| crystal | space group | system | experiment | functional | remark | result |
|---|---|---|---|---|---|---|
| Sc₂InBi₃ | P-6m2 | - | - | PET-OMat-S (machine-learned potential) | - | bulk modulus 43 GPa |
| ZnHgSSe | P3m1 | at 1 GPa | - | PET-OMAD-S (machine-learned potential) | - | average volume per atom 23 Å³ per atom |
| GeSi₂ | P-3m1 | - | - | GGA-PBE | - | average volume per atom 22 Å³ per atom |
| ScSbSe₂Te | R3m | - | - | LDA | - | average volume per atom 26 Å³ per atom |
| Co₄GeSi₃ | R3 | - | - | GGA-PBEsol | - | crystal density 7.427 g cm⁻³; average nearest-neighbor distance 2.320 Å; cell length a 6.271 Å; unit cell dimension c 7.733 Å; average of the 13 shortest interatomic distances from the Co site 2.543 Å |
| H₂TeO₄ | P2₁2₁2₁ | -2.25% biaxial strain in the (001) plane, other dimensions held | - | r2SCAN+D3(BJ) | - | average nearest-neighbor distance 1.321 Å; smallest first-neighbour distance of hydrogen 0.986 Å; maximum first-shell H–neighbour separation r_max 1.008 Å |
| InGaSb2 | P3m1 | - | - | CHGNet 0.3.0 (machine-learned potential) | - | lowest zone-centre optic mode frequency (negative when imaginary) 24.91 cm^-1 |
| Al₄PAsSb₂ | Pm | - | - | GGA-PBE | - | average of the 4 shortest interatomic distances from the Al site 2.567 Å |
| P | - | sheet, +1.6% uniaxial strain along a shortest lattice vector | - | GGA-PBEsol | - | cell length a 3.342 Å; b-axis length 4.354 Å; average nearest-neighbor distance 2.232 Å; thickness t measured between outermost atomic centres 2.127 Å; smallest first-neighbour distance of phosphorus 2.232 Å; maximum first-shell P–neighbour separation r_max 2.238 Å |
| ScIn₂GaO₆ | R3 | -3% biaxial strain in the (10-10) plane | - | GGA-PBEsol | doubtful | energy relative to the unstrained structure 18.07 meV atom⁻¹ |
| WS₃ | P4/nmm | - | - | GGA-PBEsol | - | crystal density 3.981 g cm⁻³; average nearest-neighbor distance 2.210 Å; cell length a 6.295 Å; unit cell dimension c 5.895 Å; average S-site bond length (first coordination sphere) 2.266 Å |
| anti-Ruddlesden–Popper Ca4As2O | I4/mmm | - | - | HSE06@PBE | - | calculated electronic band gap 2.1 eV |
| Zr₂S₂SeTe | - | nanosheet, +1.5% biaxial strain in its plane | - | GGA-PBE | - | valence band maximum below the vacuum level 5.1 eV |
| FeNiB | Ima2 | +3.6% biaxial strain in the (001) plane, other dimensions held | - | GGA-PBEsol | - | D(E) averaged from about 0.2 eV below to about 0.2 eV above EF 0.773 states/eV per atom; spin polarization P close to the Fermi level -39.23 %; largest on-site spin moment 2.063 μB; mean in-plane stress σ∥ (positive = tensile) 17.09 GPa |
| Hf₄AgZnAl₆ | C2/m | +3% shear strain between [010] and [100] | - | PBE+rVV10L | - | D(E) averaged from about 0.4 eV below to about 0.4 eV above EF 0.560 states/eV per atom |
| CoPd₃Ni₂ | Amm2 | - | - | GGA-PBE | - | magnetic moment 0.7 μB/atom |
| 4H-SiC | P6₃mc | - | - | LDA | - | energy per atom referenced to the R3m structure 0.00 meV atom⁻¹ |
| In₅AlSb₆ | Cm | - | - | rSCAN | doubtful: it includes the strain energy of another functional's geometry | formation energy per atom -0.2 eV atom⁻¹ |
| Ba₂TiSnO₆ | P4/mmm | -1% biaxial strain in the (110) plane | - | GGA-PBE | - | average volume per atom 14 Å³ per atom |
| PbTiO₃ | Pm-3m | at 5 GPa | PbTiO3 (P4mm) at ambient pressure: Young's modulus 81 GPa (298 K); PbTiO3 (cubic paraelectric, Pm-3m) at ambient pressure: C11 234 GPa (783 K), C44 62 GPa (783 K) | rVV10 | - | G_VRH 101.5 GPa; polycrystalline Young's modulus (Hill) 260.4 GPa; elastic tensor component C11 333.3 GPa; elastic tensor component C12 133.3 GPa; elastic tensor component C44 102.5 GPa |
| SeS | P1 | P1 order with 33% unlike pairs | - | PBE+D3(BJ) | - | formation energy per atom 0.0 eV atom⁻¹ |
| Ru₄GeSi₃ | R3 | - | - | r²SCAN | doubtful: the gap is so narrow that the bands may be inverted | hole eff. mass (directional harmonic avg.) 1.307 m_e |
| BaPd₂Sb₂ | P4/mmm | on the lattice of BaPd2As2 | - | GGA-PBEsol | - | lowest zone-centre optic mode frequency (negative when imaginary) 66.02 cm^-1 |
| C | Cmcm | - | - | r²SCAN | - | relative energy (diamond lattice taken as zero) 260.9 meV atom⁻¹ |
| CoNiB | Fmmm | -3.6% biaxial strain in the (100) plane, other dimensions held | - | GGA-PBEsol | - | average nearest-neighbor distance 2.049 Å; smallest first-neighbour distance of nickel 2.053 Å; maximum first-shell Ni–neighbour separation r_max 2.611 Å |
| NbTaCSi | R3m | - | - | r²SCAN | - | D(E) averaged from about 0.2 eV below to about 0.2 eV above EF 0.631 states/eV per atom; average vF 5.156 10⁵ m/s |
| ZrMoSi4 | P2 | - | - | GGA-PBEsol | - | formation energy per atom -0.6 eV atom⁻¹ |
| HfSnGe₂O₈ | Cmm2 | +2.4% biaxial strain in the (010) plane | - | HSE06@PBE | - | calculated smallest valence-to-conduction band gap at the same k-point 3.022 eV |
| CrNbN₂ | Imma | - | - | HSE06 | - | magnetic moment 0.6 μB/atom |
| CaMg₅SnGeO₂ | Amm2 | - | - | optB88-vdW | - | average volume per atom 17 Å³ per atom |
| LaCrO3 | R-3c | - | LaCrO3 (Pnma): band gap 3.21 eV (powder), ordered moment 2.8 μB (powder, for Cr, neutron diffraction) | HSE06 | - | calculated smallest valence-to-conduction band gap at the same k-point 4.421 eV; largest on-site spin moment 2.830 μB |
| BaCaTiSnO₆ | I-4 | - | - | GGA-PBE | - | formation energy per atom -2.6 eV atom⁻¹ |